DFT results

crystal	symmetry	case	method	remark	result	measured
Al6 As3 Ga1 P4	R3m	+1.6% equibiaxial strain in (0001)	DFT-PBEsol	-	average electron effective mass 0.34 m_0	-
Al2 Li4 S5 Sc2 Se3	P1	-	ωB97X	-	theoretical energy gap 8.41 eV	-
Ge1 La2 Ru4 Sb3	P4̄m2	-	DFT (LDA)	doubtful	electronic DOS in a window of about ±0.2 eV centered on the Fermi energy 0.762 states/eV per atom	-
sulfur	C2/c	+3% [010]/[001] shear strain	rev-vdW-DF2	-	theoretical energy gap 1.15 eV	unstrained S (Fddd): band gap 2.65 eV (direct)
Al1 Li2	Cmcm	-	DFT-PBEsol	-	electronic DOS in a window of about ±0.2 eV centered on the Fermi energy 0.377 states/eV per atom	-
Ba2 F6 Ni1	I4/mmm	-	DFT (LDA)	-	magnetic moment 0.22 Bohr magnetons per atom	-
P5 Ta4	I4/m	-	r²SCAN+rVV10	-	electronic DOS in a window of about ±0.2 eV centered on the Fermi energy 0.442 states/eV per atom	-
molybdenum(VI) oxide	Cmcm	uniaxial [100] strain of +2%	r²SCAN+rVV10	-	volume 12.4 Å3/atom	unstrained MoO3 (Pnma): volume 12.68 Å³/atom (diffraction)
Bi1 Cu1 S2	R3̄m	-	SevenNet-0 (machine-learned potential)	-	volume 20.0 Å3/atom	Bi1 Cu1 S2 (Pnma): volume 21.81 Å³/atom (diffraction)
Hf2 Mg2 O8 Sn1	C2/m	-	DFT-r2SCAN	-	volume 12.6 Å3/atom	-
Ca1 K1 Nb2 O6	Cmmm	-	GAM	-	electronic DOS in a window of about ±0.2 eV centered on the Fermi energy 0.201 states/eV per atom	-
C4H10Br2CuN10	P-1	at 8 GPa	HSE06+D3(BJ)	-	magnetic moment 0.04 Bohr magnetons per atom	-